DFT results

MnGa2O4 (Fd-3m) | GGA-PBEsol | lowest optical phonon frequency at Γ (imaginary shown as negative): 128.3 cm⁻¹
Fe2PdNiB2 (No. 8), [100]–[010] shear strain: +4.5% | GGA-PBEsol | net spin moment: 0.7 μ_B/atom
Ge3C5 (P-43m), on the lattice of Si3C5 | GGA-PBEsol (remark: without LO-TO splitting) | top zone-centre optical mode: 937 cm⁻¹
cubic perovskite PbSnO3 | HSEsol | theoretical minimum direct energy gap: 3.681 eV [observed: PbSnO3 (Fd-3m): band gap = 2.8 eV (powder, UV-vis diffuse reflectance)]
TiSe2, ultrathin sheet, +3% in-plane biaxial strain | GGA-PBE | theoretical electronic band gap: 0.0 eV
wurtzite InP (No. 186), uniaxial strain ∥ [1-100]: +0.8% | GGA-PBE | V/N: 27 A^3/atom [observed: unstrained InP (F-43m): volume = 25.27 Å³/atom (diffraction)]
Al6N5P (No. 187) | PBE+D3(BJ) | V/N: 16 A^3/atom
Nb3Mo3AgAl (Pmm2) | r²SCAN | near-Fermi-level density of states (DOS, window half-width ≈ 0.2 eV): 1.017 states/eV per atom
GePbCSn (No. 156), P = 4 GPa | r²SCAN | near-Fermi-level density of states (DOS, window half-width ≈ 0.2 eV): 0.270 states/eV per atom
HfNiGe2Si2 (F222) | SevenNet-0 (machine-learned potential) | V/N: 16 A^3/atom
Fe2CoNi (No. 225), P = 12 GPa | vdW-DF-cx | theoretical electronic band gap: 0.0 eV
ScB3P4 (R3m), at 3 GPa | GFN1-xTB (tight binding) | near-Fermi-level density of states (DOS, window half-width ≈ 0.2 eV): 1.168 states/eV per atom
Hf2Cr3Ir (P63/mmc) | GGA-PBE | net spin moment: 0.0 μ_B/atom
SrAl2Si2 (No. 164) | GGA-PBEsol | near-Fermi-level density of states (DOS, window half-width ≈ 0.2 eV): 0.149 states/eV per atom | ab-plane unscreened plasma frequency: 2.291 eV | product of resistivity and electron mean free path, averaged over directions: 60.61 10⁻¹⁶ Ω m² | ρλ perpendicular to the c-axis: 49.59 10⁻¹⁶ Ω m²
HfO2 (No. 137), P = 8 GPa | GW (G₀W₀@PBEsol) | theoretical minimum direct energy gap: 6.218 eV [observed: HfO2 (monoclinic, P21/c) at ambient pressure: smallest direct gap = 5.61 eV (powder, 300 K, diffuse reflectance)]
GeSSe (No. 7) | GGA-PBEsol | hole effective mass mh* harmonically averaged over directions: 0.508 m_e | total energy with respect to the I212121-ordered phase: 0.487 meV atom⁻¹
4H-Ge, [1-100]–[11-20] shear strain: +3.6% | GFN1-xTB (tight binding) | E(ε) − E(0): 3.158 meV atom⁻¹ | shear stress: 1.129 GPa
rutile TiO2 (P42/mnm), +3.6% shear strain between [110] and [001] | HSE | theoretical minimum direct energy gap: 3.294 eV [observed: unstrained TiO2 (rutile, P42/mnm): smallest direct gap = 3.2 eV]
Ga2AlAs3 (No. 21) | SevenNet-0 (machine-learned potential) | bulk modulus B: 61 GPa
YRu3SnSi (No. 187), +3.6% equibiaxial strain in (0001) | r²SCAN | spin polarisation near the Fermi level: -42.51 % | max. atomic spin moment ms: 0.503 Bohr magnetons
Fe2Co3Pt (No. 65), -2% equibiaxial strain in (001) | GGA-PBE | net spin moment: 1.8 μ_B/atom
MgZn2CdO4 (No. 6) | SevenNet-0 (machine-learned potential) | V/N: 13 A^3/atom
S (No. 154) | GGA-PBEsol (remark: doubtful) | aggregate compressional wave velocity VP: 3.227 km s⁻¹ | transverse sound velocity vt of the polycrystalline aggregate: 1.832 km s⁻¹ | Debye temperature from elastic constants: 209.8 K [observed: S (Fddd): Debye temperature = 180 K (calorimetric, from specific heat between half and 1.5 times theta)]
Zn4Te3Se (P-43m) | LDA | hole effective mass mh* harmonically averaged over directions: 0.183 m_e | modulus of rigidity (Hill average): 27.39 GPa | Young's modulus (Voigt–Reuss–Hill average): 71.11 GPa | elastic modulus C11: 82.64 GPa | elastic modulus C12: 46.78 GPa
ordered Sc0.75Al0.25N (No. 65), -0.8% equibiaxial strain in (001) | RPBE | V/N: 11 A^3/atom
LiNO3 (No. 167) | MACE-MPA-0 (machine-learned potential) | V/N: 10 A^3/atom
Ni | GGA-PBEsol | near-Fermi-level density of states (DOS, window half-width ≈ 0.2 eV): 1.642 states/eV per atom | mean magnitude of the group velocity on the Fermi surface: 2.897 10⁵ m/s | spin polarisation near the Fermi level: -79.42 % | max. atomic spin moment ms: 0.671 Bohr magnetons [observed: ordered moment = 0.6 μB (for Ni, reduced to saturation at 0 K)]
Zr3Si3N8 (R-3m), on the lattice of Zr3Ge3N8 | GGA-PBEsol | effective mass of electrons: 0.51 m_e
Ta4NbVN6 (No. 174), P = 2.5 GPa | LAK | theoretical electronic band gap: 0.0 eV
InGa3Al2N6 (No. 8), +1% equibiaxial strain in (001) | GGA-PBE | lattice parameter a: 12.09 Å | unit-cell parameter b: 3.272 Å | unit-cell edge length c: 7.663 Å | mass per unit volume: 5.245 g/cm³ | average nearest-neighbor distance: 1.952 Å | shortest bond length from In to its first coordination sphere: 2.110 Å
Zr3Mo3C2N4 (No. 156) | r²SCAN | V/N: 11 A^3/atom
Li3Ge (Fm-3m) | GGA-PBEsol (remark: doubtful) | V/N: 15 A^3/atom